Simulation summary

Calculations on trigonal PbSi₃C₃Sn (space group P3m1, #156) with SevenNet-l3i5 (machine-learned potential) (remark: doubtful: it relaxed to a cell whose proportions differ from the given one's by over 8%) yield a volume of 15.5 A^3/atom. Calculations on LiRhZn2 (space group Fm-3m) with DFT (r2SCAN) yield a near-Fermi-level density of states (DOS, window half-width ≈ 0.2 eV) of 0.295 states/eV per atom, a mean Fermi speed of 9.169 10⁵ m/s, a VRH shear modulus G of 39.63 GPa, a VRH Young's modulus of 106.8 GPa, an elastic constant C11 of 133.2 GPa and an elastic constant C12 of 108.5 GPa. Calculations on ZrTi2O6 (space group C2) (+0.75% biaxial strain in the (100) plane) with rigid-ion Morse (force field) (remark: doubtful) yield a volume of 21.9 A^3/atom. With DFT-PBE, we obtain for tetragonal Ni₂TbSb₂ (space group P4/nmm, #129) a unit-cell parameter a of 4.409 Å and a lattice constant c of 10.03 Å. Calculations on monoclinic HfO₂ (space group P2₁/c, #14) with DFT (LDA) yield a volume of 11.0 A^3/atom. Experiment gives it a volume of 11.53 Å³/atom (diffraction). Calculations on orthorhombic In₂Ir (space group Fddd, #70) ((010) plane strained biaxially by +0.8%) with DFT-PBE yield a unit-cell parameter a of 5.452 Å, a unit-cell parameter b of 9.885 Å, a lattice constant c of 18.43 Å, a crystal density of 11.28 g/cc, an average nearest-neighbour interatomic distance of 2.777 Å and a shortest Ir–X distance (X in the first shell) of 2.739 Å. Calculations on trigonal Ga₂BAs₃ (space group P3m1, #156) (P = 0.5 GPa) with DFT (r2SCAN) yield a unit-cell parameter a of 3.803 Å, a lattice constant c of 9.399 Å, a crystal density of 5.290 g/cc, an average nearest-neighbour interatomic distance of 2.259 Å, a shortest As–X distance (X in the first shell) of 2.067 Å and a maximum distance from As to its first-shell neighbors of 2.441 Å. Calculations on tetragonal SnHf₃S₈ (space group P4̄m2, #115) with hybrid DFT (HSE06) yield a calculated bandgap energy of 0.21 eV. Calculations on tetragonal BiAuO₂ (space group P4mm, #99) with DFT-PBE yield a unit-cell parameter a of 4.075 Å, a crystal density of 11.01 g/cc and an average nearest-neighbour interatomic distance of 2.313 Å. With rev-vdW-DF2, we obtain for rock-salt TaC (space group Fm3̄m, #225) a near-Fermi-level density of states (DOS, window half-width ≈ 0.2 eV) of 0.321 states/eV per atom and a mean Fermi speed of 9.451 10⁵ m/s. With DFT-PBE, we obtain for CdHgTe2 (space group P-4m2) a volume of 37.2 A^3/atom. Calculations on KAl2Ga (space group F-43m) with PET-MAD-S 1.6 (machine-learned potential) yield a ΔH_f of 0.33 eV/atom. Calculations on PbSnSSe (space group R3m) with WC yield an electron effective mass of 0.36 m_e. With DFT-PBE, we obtain for Pb2SbCl (space group P3m1) a crystal density of 6.288 g/cc, an average nearest-neighbour interatomic distance of 3.067 Å, a unit-cell parameter a of 4.576 Å, a lattice constant c of 8.325 Å and an avg. NN distance at the Cl site (4 neighbors) of 3.127 Å. Calculations on hexagonal ordered W₀.₅Mo₀.₅Co₃ (space group P6̄m2, #187) ((112̄0) plane strained biaxially by -0.8%) with PET-OMat-S (machine-learned potential) yield a volume of 11.4 A^3/atom. With revPBE, we obtain for a free-standing 2D crystal of VSSe (in the unit cell of MoSSe) (remark: doubtful) an electron affinity of 5.21 eV. With DFT (r2SCAN), we obtain for monoclinic Al₃NiSr₂O₈ (space group P2₁, #4) a max. atomic spin moment m_s of 1.960 μB. With DFT (LDA), we obtain for Co6ZnGeC2 (space group P4/mmm) a unit-cell parameter a of 3.649 Å, a lattice constant c of 7.322 Å, a crystal density of 8.785 g/cc, an average nearest-neighbour interatomic distance of 1.966 Å, a shortest C–X distance (X in the first shell) of 1.796 Å and a maximum distance from C to its first-shell neighbors of 1.864 Å. Calculations on trigonal SrGeP₂ (space group P3m1, #156) with PET-OMat-S (machine-learned potential) yield a frequency of the lowest Γ-point optical mode (negative values denote imaginary frequencies) of 28.58 cm-1. With DFT-PBEsol, we obtain for Cd2PCl (space group P3m1) a ΔH_f of -0.33 eV/atom. With vdW-DF-C09, we obtain for orthorhombic PtIr₇ (space group Cmmm, #65) a volume of 14.3 A^3/atom. Calculations on Ga2AlAs3 (space group P3m1) with GFN1-xTB (tight binding) yield a volume of 23.2 A^3/atom. With PET-OMat-S (machine-learned potential), we obtain for VNb5N6 (space group P-6m2) an elastic constant C44 of 135.7 GPa, a Poisson's ratio (Voigt–Reuss–Hill average) of 0.287, a longitudinal acoustic velocity (polycrystalline average) of 8.195 km s⁻¹, a polycrystalline transverse sound velocity of 4.482 km s⁻¹ and an elastic Debye temperature θ_D of 677.8 K. Calculations on hexagonal Fe₆ZrGe₆ (space group P6/mmm, #191) ((112̄0) plane strained biaxially by +2.4%) with DFT (r2SCAN) yield a unit-cell parameter a of 5.143 Å, a lattice constant c of 8.356 Å, a crystal density of 7.612 g/cc, an average nearest-neighbour interatomic distance of 2.573 Å, a shortest Ge–X distance (X in the first shell) of 2.545 Å and a maximum distance from Ge to its first-shell neighbors of 2.860 Å. When unstrained Fe6ZrGe6 (P6/mmm) is measured, a = 5.053, c = 8.028 Å (300 K, powder neutron diffraction).